Computed values

| Formula | Symmetry | Case | Method | Remark | Result | experiment |
|---|---|---|---|---|---|---|
| Ag2In | Cmcm | -0.75% biaxial strain in the (001) plane | HISS | - | V/N 19.0 Å³ per atom | - |
| wurtzite BP | - | - | vdW-DF3-opt2 | - | V/N 11.7 Å³ per atom | BP (F-43m): volume = 11.68 Å³/atom (diffraction) |
| SnMn<sub>3</sub>As | No. 115 | - | DFT (r2SCAN) | - | N(E) within ~0.4 eV of E<sub>F</sub> 0.439 states/eV per atom; highest Γ-point phonon frequency of the simulation cell 294.4 cm^-1; largest on-site spin moment 4.246 μ_B | - |
| AlGa<sub>4</sub>P<sub>2</sub>Sb<sub>3</sub> | No. 8 | - | hybrid DFT (HSE06) | - | average electron effective mass 0.22 m0 | - |
| Cs4Ca4SbPAs2 | I4mm | - | optPBE-vdW | - | E<sub>mix</sub> (ref. Cs<sub>2</sub>Ca<sub>2</sub>PAs and Cs<sub>2</sub>Ca<sub>2</sub>SbAs, both P4mm) 1.818 meV atom⁻¹ | - |
| IrZrLiSi | No. 216 | - | DFT (PBEsol) | - | ΔE<sub>f</sub> -0.84 eV atom⁻¹ | - |
| Zr<sub>3</sub>Te<sub>5</sub>Se | No. 146 | - | vdW-DF-cx | - | V/N 28.3 Å³ per atom | - |
| Be<sub>4</sub>Se<sub>3</sub>O | No. 215 | - | r²SCAN+D4 | - | ε(0) 9.6 | - |
| AlInMg<sub>5</sub> | No. 123 | - | DFT (PBEsol) | - | V/N 23.1 Å³ per atom | - |
| ordered Ge<sub>0.625</sub>Sn<sub>0.375</sub> | No. 160 | - | TPSS | - | N(E) within ~0.2 eV of E<sub>F</sub> 0.068 states/eV per atom | - |
| SnZrO<sub>4</sub> | No. 14 | - | DFT (PBEsol) | - | wavenumber of the lowest-lying optical phonon at the Brillouin zone centre (negative if imaginary) 88.46 cm^-1 | - |
| CoY<sub>2</sub>Ge | No. 38 | - | PET-OMat-S (machine-learned potential) | without LO-TO splitting | highest optical phonon frequency at Γ 213 cm^-1 | - |
| Th<sub>4</sub>N<sub>4</sub>I<sub>3</sub>Br | No. 107 | - | HSE06+BSE | doubtful | binding energy of the lowest zero-momentum exciton 0.426 eV; refractive index at λ = 589 nm from the Bethe–Salpeter equation 2.399 | - |
| tetragonal SiS<sub>2</sub> | - | +2.25% shear strain between [110] and [001] | DFT-LDA | - | ΔE vs. the undeformed cell 1.373 meV atom⁻¹; shear stress σ<sub>s</sub> 0.956 GPa | - |
| Ag<sub>2</sub>BaSiSe<sub>4</sub> | No. 121 | +0.5% biaxial strain in the (001) plane | hybrid DFT (HSE06) | - | a-axis length 7.134 Å; unit-cell parameter c 8.359 Å; density 5.442 g/cm³; mean nearest-neighbour (NN) spacing 2.531 Å; minimum distance from Ba to its nearest neighbors 3.417 Å; longest Ba bond length in the first coordination shell 3.450 Å | unstrained Ag2BaSiSe4 (tetragonal, I-42m): a = 7.066, c = 8.233 Å, density = 5.631 g/cm³ (calculated from X-ray cell) |
| ordered Al<sub>0.5</sub>In<sub>0.5</sub>N | No. 115 | - | DFT (PBEsol) | - | wavenumber of the lowest-lying optical phonon at the Brillouin zone centre (negative if imaginary) 200.7 cm^-1 | - |
| RhRuMnGe | No. 216 | - | vdW-DF2 | - | V/N 14.9 Å³ per atom | - |
| CdLiAs | No. 166 | - | r²SCAN+rVV10 | - | wavenumber of the lowest-lying optical phonon at the Brillouin zone centre (negative if imaginary) 35.70 cm^-1 | - |
| SnHgCu<sub>2</sub>Se<sub>3</sub>Te | No. 8 | -1.5% biaxial strain in the (010) plane | DFT (r2SCAN) | - | N(E) within ~0.2 eV of E<sub>F</sub> 0.068 states/eV per atom; ΔE vs. the undeformed cell 3.541 meV atom⁻¹; mean biaxial stress (tension positive) -1.442 GPa | - |
| Zn2GeSiP4 | I-42m | - | DFT (PBEsol) | - | calculated band gap 0.37 eV | - |
| AuIr<sub>2</sub>Ti | No. 123 | - | DFT (PBEsol) | - | wavenumber of the lowest-lying optical phonon at the Brillouin zone centre (negative if imaginary) 103.8 cm^-1; ρ<sub>ph</sub>(300 K) in the ab plane 18.50 μΩ-cm; c-axis electron-phonon resistivity at 300 K 22.51 μΩ-cm; electron-phonon coupling constant λ 0.321; electron mean free path λ (300 K) 6.250 nm | - |
| HfZrS<sub>3</sub>Te | No. 156 | +1% biaxial strain in the (0001) plane, other dimensions held | rVV10 | - | N(E) within ~0.2 eV of E<sub>F</sub> 0.249 states/eV per atom; ΔE vs. the undeformed cell 1.653 meV atom⁻¹; mean biaxial stress (tension positive) 1.174 GPa | - |
| Ir4SO3Cl4 | P3m1 | - | DFT-LDA | doubtful: it relaxed to a cell whose proportions differ from the given one's by over 8% | m<sub>h</sub>* (harmonic average over directions) 1.309 m0; E<sub>mix</sub> (ref. IrSCl and IrOCl, both P3m1) 17.30 meV atom⁻¹ | - |
| monoclinic AlNbO4 | C2/m | +1.5% uniaxial strain along [010] | DFT (r2SCAN) | without LO-TO splitting | highest optical phonon frequency at Γ 935 cm^-1 | - |